{"formula": "monoclinic CuNa2F4", "sg": "P21/c", "xc": "r2SCAN+U", "shear modulus of elasticity [GPa]": 28, "Young's modulus (Y) [GPa]": 71}
{"formula": "rhombohedral AlLu3O6", "sg": "R-3", "xc": "r2SCAN, averaged at 300 K, over all directions", "avg. mh* [m₀]": 2.99}
{"formula": "monoclinic PtCu2Y2Sr2BaO10", "sg": "C2/m", "case": "temperature: 300, grain: 20", "xc": "Boltzmann equation in r2SCAN+U", "remark": "without scattering by spins", "average lattice thermal conductivity at 300 K from the Boltzmann transport equation with r2SCAN+U [W/m·K]": 1.57, "r2SCAN+U BTE phonon thermal conductivity κph in the direction of poorest heat conduction at 300 K [W/m·K]": 1.33, "ratio of maximum to minimum directional lattice thermal conductivity at 300 K from the Boltzmann transport equation with r2SCAN+U": 1.32, "mean phonon thermal conductivity κph at 300 K and 20 nm grain size calculated using r2SCAN with a Hubbard U correction [W/m·K]": 1.27}
{"formula": "orthorhombic Ga3LaBaO7", "sg": "Cmm2", "xc": "DFT-r2SCAN", "percentage of the positive CTE contribution offset by negative-Grüneisen modes at 300 K (r2SCAN) [%]": 1, "direction-averaged CLTE at 300 K (full QHA with r2SCAN) [ppm/K]": 7.6, "thermal expansion mismatch (r2SCAN mean αL over 300–1000 K vs. 5 × 10⁻⁶/K) [ppm/K]": 3.44}
{"formula": "FeSi-type RuSi", "sg": "P213", "xc": "time-dependent r2SCAN", "energy of the dominant peak in the electron energy-loss spectrum from time-dependent DFT [eV]": 24.0}
{"formula": "La3FeO6", "sg": "Cmc21", "xc": "DFT-r2SCAN", "frequency of the lowest Γ-point optical mode [cm-1]": 67}
{"formula": "orthorhombic HfCa2O4", "sg": "Pbam", "xc": "r2SCAN0", "computed bandgap energy [eV]": 6.58}
{"formula": "triclinic AlInCu2TeS3", "sg": "P1", "xc": "AMSET without the carriers' screening of phonons (r2SCAN's bands fitted to HSE06's, with spin-orbit coupling)", "relative contribution of polar optical phonons to hole scattering in the pure crystal at 600 K [%]": 95, "best-to-worst-axis S²σ ratio at 600 K from AMSET, at the hole concentration that maximises the best-axis S²σ": 1.1, "AMSET best-axis power factor S²σ at optimal hole doping at 600 K [μW/(cm K²)]": 17.8, "hole conductivity σp from AMSET (10¹⁹ holes/cm³, 600 K) [S/cm]": 17, "hole mobility at p = 10¹⁹ cm⁻³ and 600 K (AMSET) [cm2/V·s]": 11}
{"formula": "orthorhombic Ti6SiN4", "sg": "Cmcm", "case": "(130) facet", "xc": "DFT-r2SCAN", "γ_surf [J m-2]": 1.56}
{"formula": "Fe5IrSi2", "sg": "R3m", "xc": "DFT-r2SCAN", "maximum local magnetic moment [μ_B]": 2.86, "μ_0M_s [T]": 1.50, "absolute DOS spin polarization at EF [%]": 8, "min(E_non-FM) − EFM [meV per magnetic atom]": 35}
{"formula": "Tm10In3Sb3", "sg": "P-62m", "case": "(10-12) surface", "xc": "r2SCAN+rVV10", "WF [eV]": 3.75}
{"formula": "perovskite erbium manganite", "xc": "Boltzmann equation in r2SCAN+U", "remark": "without scattering by spins", "r2SCAN+U anisotropy ratio (max/min) of the lattice thermal conductivity at 300 K": 1.22, "r2SCAN+U phonon thermal conductivity at 300 K in the direction of poorest heat conduction [W/m·K]": 4.54, "average lattice thermal conductivity at 300 K from the Boltzmann transport equation with r2SCAN+U [W/m·K]": 5.06}
{"formula": "α-quartz-type iron phosphate", "xc": "r2SCAN+U", "average volume per atom [Å³ per atom]": 13.8, "experimental value": "volume = 13.66 Å³/atom (293 K, diffraction)"}
{"formula": "tetragonal Nb5Ge3", "sg": "I4/mcm", "case": "(111) facet", "xc": "DFT-r2SCAN", "WF [eV]": 4.18}
{"formula": "CaIn10O16", "sg": "R3m", "case": "(0001) surface", "xc": "DFT-r2SCAN", "γ_surf [J m-2]": 0.83}
{"formula": "tetragonal Cu2BaO2", "sg": "I41/amd", "xc": "DD-r2SCANH with spin-orbit coupling", "computed bandgap energy [eV]": 2.96}